Calculated properties

According to rev-vdW-DF2, TiSSe (P-3m1) has a volume per atom of 20.5 Å³ per atom.

At the r²SCAN level, CaMg₂Bi₂ (P-3m1) (under uniaxial strain of -1.5% in the [0001] direction) shows a volume per atom of 29.8 Å³ per atom. In experiments on unstrained CaMg2Bi2 (P-3m1), the volume is 29.57 Å³/atom (173 K, diffraction).

At the PBE+D3(BJ) level, W₃VS₇Se (P3m1) (-1.2% equibiaxial strain in (0001)) shows a volume per atom of 17.1 Å³ per atom.

At the GGA-PBEsol level, Hf2ZrNbO8 (P-4m2) (+0.5% biaxial strain in the (110) plane) shows a volume per atom of 10.8 Å³ per atom.

At the PBE+D3(BJ) level, VPtSe₄ (P2/m) shows a volume per atom of 20.0 Å³ per atom.

At the rev-vdW-DF2 level, AlBN₂ (Pmmn) (P = 1.5 GPa) shows a volume per atom of 9.2 Å³ per atom.

At the PET-MAD-S 1.6 (machine-learned potential) level, ordered Cd₀.₂₅Zn₀.₇₅S₀.₇₅Se₀.₂₅ (Cm) (-0.8% equibiaxial strain in (001)) shows a volume per atom of 21.6 Å³ per atom.

At the Vashishta (force field) level, 24R-silicon carbide (under uniaxial strain of +0.75% in the [11-20] direction) shows a volume per atom of 10.4 Å³ per atom. When unstrained SiC (24-layer polytype, R3m) is measured, the volume is 10.37 Å³/atom (diffraction).

At the GFN1-xTB (tight binding) level, ordered W₀.₅Mo₀.₅S₂ (P-6m2) (+3% equibiaxial strain in (0001)) (remark: doubtful: it relaxed to a cell whose proportions differ from the given one's by over 8%) shows a volume per atom of 18.2 Å³ per atom.

According to MACE-MPA-0 (machine-learned potential), HfNb₂VC₄ (R3m) (+0.5% equibiaxial strain in (0001)) has a volume per atom of 11.1 Å³ per atom.

According to LDA, 2H-molybdenum ditelluride (P6₃/mmc) (+3% equibiaxial strain in (0001)) has a volume per atom of 25.9 Å³ per atom. As measured, unstrained MoTe2 (P63/mmc) has a volume of 24.96 Å³/atom (diffraction).

At the GGA-PBE level, zinc-blende GaSb (F-43m) (+0.75% biaxial strain in the (110) plane) shows a volume per atom of 30.3 Å³ per atom.

At the MACE-MPA-0 (machine-learned potential) level, ideal beta-cristobalite GeO2 (Fd-3m) shows a volume per atom of 21.4 Å³ per atom. As measured, GeO2 (P42/mnm) has a volume of 9.23 Å³/atom (diffraction).

At the GGA-PBEsol level, HfCo₄Al₈ (I4/mmm) (+3% equibiaxial strain in (110)) shows a volume per atom of 14.0 Å³ per atom.

According to CHGNet 0.3.0 (machine-learned potential), NaYAsBr (P4/mmm) (-1% equibiaxial strain in (001)) has a volume per atom of 25.1 Å³ per atom.

According to GGA-PBE, cubic STO (+2% equibiaxial strain in (110)) has a volume per atom of 12.6 Å³ per atom. Experimentally, unstrained SrTiO3 (Pm-3m) has a volume of 11.91 Å³/atom (diffraction).